{"compound": "SrLaPt2Ge6", "space_group": "Amm2, orthorhombic", "method": "PBEsol", "formation energy per atom [eV per atom]": -0.75}
{"compound": "RbCaSbCl6", "space_group": "P312, trigonal", "method": "LDA", "remark": "doubtful: it relaxed to a cell whose proportions differ from the given one's by over 8%", "reciprocal of the direction-averaged inverse hole effective mass [m_e]": 2.268}
{"compound": "RbHg4P2Bi", "space_group": "R-3m, rhombohedral", "method": "PET-MAD-S 1.6 (machine-learned potential)", "remark": "without LO-TO splitting", "maximum zone-center phonon frequency (no LO-TO splitting) [cm-1]": 217}
{"compound": "MnCo2Ga3", "space_group": "P4/mmm, tetragonal", "system": "(110) plane strained biaxially by -2.4%", "method": "r2SCAN", "strain component in the direction normal to (110) [%]": 1.694}
{"compound": "Sn3Si7", "space_group": "I-4m2, tetragonal", "system": "-1.5% [110] uniaxial strain", "method": "r2SCAN", "strain energy [meV atom⁻¹]": 1.591, "axial stress under uniaxial loading (tensile positive) [GPa]": -1.397}
{"compound": "Zr6N2O", "space_group": "P-31m, trigonal", "method": "PBEsol", "remark": "without LO-TO splitting", "maximum zone-center phonon frequency (no LO-TO splitting) [cm-1]": 497}
{"compound": "SnHfO3", "space_group": "R3m, rhombohedral", "system": "-4.5% biaxial (0001) strain at constant perpendicular cell length", "method": "HSE06", "theoretical E_gap [eV]": 3.56}
{"compound": "CaZnSn", "space_group": "P63mc, hexagonal", "system": "at a pressure of 1 GPa", "method": "MS2", "volume [Å^3/atom]": 22.8, "experimental value": "CaZnSn (P63mc) at ambient pressure: volume = 23.86 Å³/atom (diffraction)"}
{"compound": "Sc2GaN3", "space_group": "P-3m1", "method": "PBEsol", "reciprocal of the direction-averaged inverse hole effective mass [m_e]": 0.629, "polycrystalline shear modulus in the Voigt-Reuss-Hill approximation [GPa]": 116.6, "Young's modulus (Voigt–Reuss–Hill average) [GPa]": 296.6, "elastic stiffness constant C11 [GPa]": 421.3, "elastic stiffness constant C12 [GPa]": 133.4}
{"compound": "In2B2NSb3", "space_group": "P3m1, trigonal", "method": "LDA", "theoretical E_gap [eV]": 0.00}
{"compound": "K2Na2STe", "space_group": "P4mm", "method": "DD-RSH-CAM", "theoretical E_gap [eV]": 3.57}
{"compound": "Cs2PtF2Br2", "space_group": "Pmm2, orthorhombic", "method": "r2SCAN", "formation energy per atom [eV per atom]": -1.88}